First-principles data

r2SCAN meta-GGA run on GdO(OH) [Pca21] finished: density = 7.01 g/cm³, energy above competing phases = 20 meV/atom, cohesive energy = 5.78 eV/atom
HSE06 hybrid DFT run on orthorhombic ordered Mg0.5Zn0.5S [Pna21] finished: volume = 21.4 Å³/atom
r²SCAN+U run on VO(AsO4) [Cc] finished: density = 3.72 g/cm³, energy above competing phases = 14 meV/atom
an optimally tuned hybrid (PBE-based) run on chalcopyrite ZnSiP2 [I-42d] finished: tuned share of exact exchange at short range = 23.6 %, spread of the Wannier function that it's tuned on = 3.16 Å²
r2SCAN meta-GGA run on tetragonal Ge2SiV5 [I4/mcm], NM calculation finished: volume = 13.3 Å³/atom
r2SCAN meta-GGA run on monoclinic CoGe2Sc2 [C2/m] finished: formation energy = -0.76 eV/atom
r²SCAN+rVV10 run on scheelite-type MoO4Sr finished: computed band gap = 4.14 eV
r2SCAN meta-GGA run on orthorhombic Co2Ge7U3 [Cmmm] finished: largest atomic moment = 2.40 μB, magnetisation = 0.00 T, size of the spin polarisation at Fermi level = 0.0 %, lead of parallel spins over the best other order = -45 meV per magnetic atom
r2SCAN meta-GGA run on LuPb [Pm-3m] finished: net magnetic moment = 0.00 μB/atom
r²SCAN+rVV10 run on tetragonal Cs2HgSnTe4 [I-42m] finished: density = 5.86 g/cm³, cohesive energy = 2.70 eV/atom
r²SCAN+U run on tetragonal CrK2NaO4 [I-4] finished: formation energy = -1.97 eV/atom
r²SCAN+rVV10 run on Cs2LiScCl6 [Fm-3m] finished: density = 3.34 g/cm³, energy above competing phases = -21 meV/atom, cohesive energy = 3.99 eV/atom
r2SCAN meta-GGA run on L-SbOF [Pnma] finished: net magnetic moment = 0.00 μB/atom
r2SCAN meta-GGA run on Ca2MgSi6 [P-3m1] finished: formation energy = -0.22 eV/atom
r2SCAN meta-GGA run on KCuCrF6 [P-1] finished: net magnetic moment = 0.22 μB/atom
r²SCAN+D4 run on rhombohedral La3Te6Y [R-3c] finished: formation energy = -1.78 eV/atom
DFT (PBE) run on orthorhombic CuKMn3S4 [Ima2], NM calculation finished: density = 3.56 g/cm³, cohesive energy = 3.73 eV/atom, states at Fermi level = 0.91 per eV per atom
diffusion Monte Carlo on cohesion (with LDA's fixed nodes) run on monoclinic B7Be [C2/m] finished: cohesive energy by diffusion Monte Carlo = 5.74 eV per atom
r2SCAN meta-GGA run on KMnF3 [I4/mcm] finished: largest atomic moment = 4.20 μB, magnetisation = 0.00 T, lead of parallel spins over the best other order = -48 meV per magnetic atom; vs measured: KMnF3 (Pnma): ordered moment 4.8 μB (for Mn, 10 K, neutron powder diffraction)
r²SCAN+rVV10 run on RbLuSn2Se6 [P1] finished: formation energy = -0.96 eV/atom
r2SCAN meta-GGA run on UCo3B2 [P6/mmm] finished: shear modulus = 135 GPa, Young's modulus = 342 GPa
r²SCAN+U run on Li2Ni3Al2O8 [P1] (remark: the magnetic order is undecided) finished: largest atomic moment = 1.66 μB, magnetisation = 0.17 T, size of the spin polarisation at Fermi level = 100 %, lead of parallel spins over the best other order = -8.2 meV per magnetic atom
r2SCAN meta-GGA run on orthorhombic B2RuTi4 [Cmmm] finished: volume = 12.6 Å³/atom
r²SCAN+D4 run on SiH2Se [P21/c] finished: computed band gap = 3.48 eV